Task: estimate the rVV10 result for C₁₀H₁₀Cl₂ZnN₆O₂ in P-1, no. 2.
Answer: mean atomic volume 10.2 Å³/atom

Q: What does EAM (force field) give for Fe7Co5PtNi in P4mm (remark: doubtful: it relaxed to a cell whose proportions differ from the given one's by over 8%)?
A: The mean atomic volume is 11.5 Å³/atom.

Task: estimate the HSE result for CaAl₂Sb in P4/mmm, no. 123.
Answer: mean atomic volume 22.8 Å³/atom

Task: estimate the HSE result for Ba₃Sr₃Ir₃Al₂Ga in Cm, no. 8 (ε_[010] = +0.8%, uniaxial).
Answer: mean atomic volume 35.2 Å³/atom

Q: What does rVV10 give for C₄Cl₃CoO₄Si in R3, no. 146?
A: The mean atomic volume is 18.7 Å³/atom.

Q: What does GGA-PBEsol give for UCoGa in P-62m, no. 189?
A: The mean atomic volume is 15.7 Å³/atom.

Task: estimate the r²SCAN result for Ta₂CoIrGe₂ in Pmc2₁, no. 26.
Answer: mean atomic volume 14.7 Å³/atom

Q: What does GGA-PBEsol give for PtPdV₆Si₄ in Pm, no. 6 (ε_[010] = -3%, uniaxial)?
A: The mean atomic volume is 13.1 Å³/atom.

Task: estimate the rVV10 result for HfZrVS₆ in Cm, no. 8 (spin polarisation off).
Answer: mean atomic volume 21.1 Å³/atom

Task: estimate the GGA-PBEsol result for V₆NiSn in Pm-3, no. 200.
Answer: mean atomic volume 13.5 Å³/atom

Task: estimate the LDA result for HgBrI in Cmc2₁, no. 36.
Answer: mean atomic volume 32.0 Å³/atom

Task: estimate the SevenNet-l3i5 (machine-learned potential) result for Hf₆ZrTiO₂ in P4/mmm, no. 123.
Answer: mean atomic volume 17.7 Å³/atom

Task: estimate the GGA-PBEsol result for AlGa in R-3m, no. 166 (biaxially strained by -1.5% in the (0001) plane) (remark: doubtful: the k-mesh, or the interpolation on it, may be too coarse).
Answer: mean atomic volume 16.6 Å³/atom

Q: What does PET-OMAD-S (machine-learned potential) give for Cu₄In₂Sn in R-3m, no. 166 (remark: doubtful: it relaxed to a cell whose proportions differ from the given one's by over 8%)?
A: The mean atomic volume is 16.8 Å³/atom.

Q: What does SevenNet-l3i5 (machine-learned potential) give for T-yttrium orthoniobate (P = 8 GPa)?
A: The mean atomic volume is 12.2 Å³/atom.
As measured, YNbO4 (C2/c) at ambient pressure has a volume of 12.22 Å³/atom (diffraction).

Q: What does SG4 give for Ba₂NiAg₃Si₂ in P3m1, no. 156?
A: The mean atomic volume is 23.0 Å³/atom.

Task: estimate the EAM (force field) result for Fe2Co9Pd in P3m1 (-1% uniaxial strain along [0001]).
Answer: mean atomic volume 11.5 Å³/atom

Q: What does PET-OMat-S (machine-learned potential) give for Ca₂Pt₂Li in Immm, no. 71?
A: The mean atomic volume is 21.1 Å³/atom.

Task: estimate the r²SCAN result for Hf₃GeN₂ in P6₃/mmc, no. 194.
Answer: mean atomic volume 13.8 Å³/atom

Task: estimate the MACE-MPA-0 (machine-learned potential) result for SrMg₂Li₆ in Immm, no. 71.
Answer: mean atomic volume 25.6 Å³/atom

Task: estimate the r²SCAN result for Li4Nb4SO7 in Cm.
Answer: mean atomic volume 10.4 Å³/atom

Task: estimate the PET-MAD-S 1.6 (machine-learned potential) result for Mg4Ga2N in I41/amd.
Answer: mean atomic volume 16.1 Å³/atom

Task: estimate the GGA-PBEsol result for ZrTaCoNi₃ in Cc, no. 9.
Answer: mean atomic volume 12.9 Å³/atom

Q: What does r²SCAN give for Co₅PtCu in I4mm, no. 107?
A: The mean atomic volume is 11.8 Å³/atom.